DFT results

With vdW-DF-cx, we obtain for Ni substituting for Pd (next to 6 In and 3 U) in UPdIn [P-62m] (16.7% Ni) a density of states within about 0.4 eV of the Fermi level of 2.199 states/eV per atom, a spin polarisation near the Fermi level of 72.19 %, a net spin moment of the cell of 13.63 μB and a largest spin moment on one atom of 2.133 μB.
Calculations on a Nb-for-Mo substitution (NbMo) in ordered W0.75Mo0.25SeTe [P-6m2] (on 1 of 4 sublattice sites) with HSE06 yield a computed gap between filled and empty levels of 0.000 eV.
With r2SCAN+D3(BJ), we obtain for a neutral S monovacancy (VS) (site 3 of 4) in SnHf2S4Se2 [P3m1] (calculated in a cell of 36 atoms) a mean outward shift of the defect site's first shell of neighbours of 0.022 Å and a largest shift of a host atom of 0.644 Å.
With optB88-vdW, we obtain for neutral Na on the Tl site (NaTl) in TlLiNa2Cl6 [R3] (calculated in a cell of 40 atoms) a computed widest gap near the Fermi level of 3.311 eV and a computed gap between filled and empty levels of 0.470 eV.
Calculations on an In-for-Mg substitution (InMg) in PdPtZrMg [F-43m] (on 1 of 8 sublattice sites) with HSE06 yield a substitution energy of 0.04 eV.
With LDA, we obtain for Tl3ClBr2 [Immm] (remark: doubtful: it includes the strain energy of another functional's geometry) a formation energy of -0.91 eV per atom.
Calculations on V substituting for Ge (site 2 of 2) in SnGe3O8 [C2/m] (1 in 9) with r2SCAN yield a substitution energy of -2.39 eV.
With TASK, we obtain for a (0 1 0)-oriented AgLaCaTe3 surface [P2_1/m] (slab thickness = 4.3 Å) an ionization energy of 5.61 eV.
Calculations on a (0001)-oriented Cu9NiPt2 surface [P-3m1] (slab thickness = 12.5 Å) with r2SCAN (remark: doubtful: the k-mesh, or the interpolation on it, may be too coarse) yield a work function of 4.90 eV.
Calculations on NpSb [Fm-3m] with PBEsol yield a formation energy of 0.06 eV per atom.
With r2SCAN, we obtain for a neutral Si monovacancy (VSi) (site 1 of 5) in SnSi5CGe5 [Pmm2] (calculated in a cell of 48 atoms) a density of states within about 0.4 eV of the Fermi level of 0.192 states/eV per atom.
Calculations on a neutral Hg monovacancy (VHg) in ordered Cd0.5Hg0.5S0.5Te0.5 [I2_12_12_1] (pure-element reservoirs, 32-atom supercell) with HSE06 (remark: doubtful: it includes the strain energy of another functional's geometry) yield a formation energy of 2.72 eV.
With PBEsol+SOC, we obtain for a (0 0 1)-oriented rocksalt neptunium monoarsenide surface (slab thickness = 14.3 Å) a magnetic moment of 1.66 μB per atom.
Calculations on a (1 1 0)-oriented Al5RhRu4 surface [P4/m] (slab thickness = 9.4 Å) with HSE06 yield a work function of 4.14 eV.
With HSE06, we obtain for the (110) surface of Cs2RbScF6 [Fm-3m] (6.6 Å film) an ionization energy of 8.24 eV.
With HSE06, we obtain for a (11-20)-oriented ordered Sn0.25Ge0.75Se0.75Te0.25 surface [R3m] (slab thickness = 6.1 Å) a computed smallest direct gap of 1.296 eV.
As measured, undoped NiMoO4 (P2/c) has a band gap of 1.7 eV (polycrystal, 295 K, optical reflectance edge). Calculations on a Ca-for-Mo substitution (CaMo) in wolframite-type nickel(II) molybdate [P2/c] (x_Ca = 12.5%) with HSE06 (remark: not the ground state; doubtful: the cell isn't fully relaxed) yield a computed widest gap near the Fermi level of 1.784 eV, a computed gap between filled and empty levels of 1.784 eV, a net spin moment of the cell of 12 μB and a largest spin moment on one atom of 1.736 μB.
Calculations on a (10-10)-oriented Al3NiCa3Si2 surface [P-62m] (slab thickness = 17.7 Å) with HISS yield a computed band gap of 0.00 eV.
Calculations on a neutral Ti monovacancy (VTi) in CoFeTi2Sb2 [I-42d] (calculated in a cell of 24 atoms) with r2SCAN (remark: doubtful) yield a density of states within about 0.4 eV of the Fermi level of 0.409 states/eV per atom, a spin polarisation near the Fermi level of -45.69 %, a net spin moment of the cell of 7.517 μB and a largest spin moment on one atom of 2.679 μB.
With r2SCAN, we obtain for a neutral Cd monovacancy (VCd) (site 4 of 4) in ordered Mg0.25Cd0.5Zn0.25O [Cm] (calculated in a cell of 32 atoms) a computed widest gap near the Fermi level of 0.708 eV and a computed gap between filled and empty levels of 0.000 eV.
With PBEsol, we obtain for a (11-20)-oriented AgAuSr surface [P-6m2] (slab thickness = 9.4 Å) a density of states within about 0.2 eV of the Fermi level of 0.373 states/eV per atom.
Experiment gives undoped MgSe (zinc blende, F-43m) a band gap of 4.05 eV (300 K). With HSE06, we obtain for a Ca-for-Mg substitution (CaMg) in B1 magnesium selenide (on 1 of 27 sublattice sites) a computed widest gap near the Fermi level of 2.748 eV and a computed gap between filled and empty levels of 2.748 eV.
Calculations on the (11-20) facet of SrGe2 (strontium digermanide) [R-3m] (slab thickness = 8.2 Å) with PBEsol+D3(BJ) yield an ionization energy of 2.99 eV.
Calculations on SnAuSb [F-43m] with HSE06 (remark: doubtful) yield a density of states within about 0.4 eV of the Fermi level of 0.419 states/eV per atom.